r²SCAN+D3(BJ) predicts that SnF4 (tin fluoride) (#15) (remark: doubtful) has a direction-averaged hole mass mh (harmonic mean) of 1.686 mₑ.
r²SCAN+D3(BJ) predicts that Sr2TeI2 (#166) has a direction-averaged hole mass mh (harmonic mean) of 0.691 mₑ, a Voigt–Reuss–Hill shear modulus of 8.98 GPa, an E_VRH of 22.72 GPa, a single-crystal elastic constant C11 of 36.99 GPa and a single-crystal elastic constant C12 of 9.91 GPa.
DFT-r2SCAN predicts that intermetallic Nb2MoAl12 (#8) (+1% uniaxial strain along [010]) has an average volume per atom of 16.6 A^3/atom.
WC gives NbAg3 (P4/nmm) an electronic DOS in a window of about ±0.2 eV centered on the Fermi energy of 0.457 states/eV per atom.
DFT-PBEsol gives intermetallic TiAg (#74) an average volume per atom of 16.5 A^3/atom. When TiAg (P4/mmm) is measured, the volume is 17.17 Å³/atom (diffraction).
SevenNet-0 (machine-learned potential) gives intermetallic TiRu2Ni (#119) (remark: without LO-TO splitting) a top zone-centre optical mode of 207 cm^-1.
DFT-HSE06 gives Cd6TiO8 (cadmium titanium oxide) (#225) a calculated smallest valence-to-conduction band gap at the same k-point of 1.631 eV.
DD-RSH-CAM predicts that CsCdBiBr6 (cesium cadmium bismuth bromide) (#163) has a calculated energy band gap of 5.62 eV.